Li2ZnMn3O8 (P213): theory against experiment

Volume
- calculated, r²SCAN: 9.66 Å³/atom
- calculated, r2SCAN+U: 9.71 Å³/atom
- lab: 9.82 Å³/atom (diffraction)